Computed values

1. scheelite-type SrMoO4 (I41/a): HSE06 computed least direct gap 5.41 eV, density 4.65 g/cm³, energy above competing phases -267 meV/atom; vs experiment: density = 4.662 g/cm³ (298 K)
2. AsSeS (C2/m): HSE06 computed least direct gap 1.13 eV, computed band gap with spin-orbit coupling 0.86 eV
3. LiTaTeO<sub>6</sub> (R3): HSE06 computed least direct gap 4.61 eV
4. strontium gallium tantalate (Sr<sub>2</sub>GaTaO<sub>6</sub>) (I4/m): HSE06 computed least direct gap 5.69 eV, computed band gap with spin-orbit coupling 5.59 eV
5. Hg2Mo2TeO9 (P21/c): HSE06 computed least direct gap 2.77 eV
6. BaTe<sub>2</sub>F<sub>10</sub> (C2/c): HSE06 computed least direct gap 6.70 eV
7. potassium copper zirconium telluride KCuZrTe<sub>3</sub> (P2<sub>1</sub>/m): HSE06 computed least direct gap 0.53 eV, computed band gap with spin-orbit coupling 0.27 eV
8. Mn2TeO6 (P42/mnm): HSE06 computed least direct gap 2.79 eV, density 5.65 g/cm³, energy above competing phases -48 meV/atom; vs experiment: density = 5.72 g/cm³ (trirutile, powder, X-ray density)
9. LiGe<sub>3</sub>AsTe<sub>5</sub> (R3m): HSE06 computed least direct gap 0.95 eV, computed band gap with spin-orbit coupling 0.52 eV
10. CuPt-ordered Ga<sub>0.5</sub>Al<sub>0.5</sub>As: HSE06 computed least direct gap 1.77 eV
11. AgCuCdGeSe4 (I-4): HSE06 computed least direct gap 1.03 eV, computed band gap with spin-orbit coupling 0.97 eV
12. actinium mercury sulfide Ac<sub>2</sub>HgS<sub>4</sub> (I-42d): HSE06 computed least direct gap 2.40 eV, computed band gap with spin-orbit coupling 2.40 eV
13. icosahedral boron arsenide (B<sub>6</sub>As): r²SCAN computed least direct gap 2.97 eV; vs experiment: B6As (R-3m): smallest direct gap = 3.46 eV (film, room-temperature spectroscopic ellipsometry)
14. Na<sub>2</sub>Al<sub>2</sub>O(BO<sub>3</sub>)<sub>2</sub> (P-31c): HSE06 computed least direct gap 6.15 eV
15. orthorhombic zinc silicon nitride (Pna2<sub>1</sub>), NSP calculation: r²SCAN computed least direct gap 4.15 eV
16. anti-bixbyite trizinc dinitride, NSP calculation: r²SCAN computed least direct gap 0.12 eV; vs experiment: Zn3N2 (Ia-3): optical gap = 1.25 eV (film, optical transmission)
17. GeCN<sub>3</sub>H<sub>6</sub>I<sub>3</sub> (P2<sub>1</sub>/c): HSE06 computed least direct gap 3.29 eV, computed band gap with spin-orbit coupling 3.14 eV
18. AgPN<sub>2</sub> (I-42d): HSE06 computed least direct gap 4.20 eV
19. strontium calcium tungsten nitride SrCa<sub>2</sub>WN<sub>4</sub> (Pbca): HSE06 computed least direct gap 3.72 eV, computed band gap with spin-orbit coupling 3.71 eV
20. magnesium zinc tungsten oxide Mg<sub>2</sub>ZnWO<sub>6</sub> (R3): HSE06 computed least direct gap 4.73 eV, density 6.14 g/cm³, energy above competing phases 38 meV/atom
21. RbGe<sub>3</sub>As<sub>3</sub> (Pnma): HSE06 computed least direct gap 1.34 eV
22. Pb2SiSe4 (P21/c): HSE06 computed least direct gap 2.21 eV
23. Ba2BN2Br (R-3m): HSE06 computed least direct gap 4.06 eV, computed band gap with spin-orbit coupling 3.33 eV
24. K3AuTe (Pnma): HSE06 computed least direct gap 2.44 eV, computed band gap with spin-orbit coupling 2.22 eV
25. CuIn<sub>3</sub>Sb<sub>2</sub>Te<sub>2</sub> (Cmm2): HSE06 computed least direct gap 0.58 eV, computed band gap with spin-orbit coupling 0.42 eV
26. strontium iridium oxide Sr<sub>3</sub>IrO<sub>6</sub> (P2<sub>1</sub>/c): HSE06 computed least direct gap 2.09 eV
27. strontium iron oxide Sr<sub>3</sub>Fe<sub>2</sub>O<sub>5</sub> (Immm): r²SCAN+U computed least direct gap 1.81 eV
28. yttrium cyanamide (Y<sub>2</sub>(CN<sub>2</sub>)<sub>3</sub>) (R-3c): HSE06 computed least direct gap 5.31 eV
29. CuGa<sub>2</sub>AsTe<sub>2</sub> (I-4m2): HSE06 computed least direct gap 0.87 eV
30. zirconium nickel stannide half-Heusler: HSE06 computed least direct gap 1.23 eV, computed band gap with spin-orbit coupling 0.58 eV; vs experiment: smallest direct gap = 1.0 eV (half-Heusler, single crystal, optical reflectivity with Kramers-Kronig analysis), band gap = 0.5 eV (half-Heusler, single crystal, angle-resolved photoemission spectroscopy)
31. cristobalite-type BAsO4 (I-4): r²SCAN computed least direct gap 6.00 eV
32. Si<sub>2</sub>Se (Cmcm): HSE06+D3 computed least direct gap 0.41 eV, computed band gap with spin-orbit coupling 0.40 eV, density 3.41 g/cm³, energy above competing phases 53 meV/atom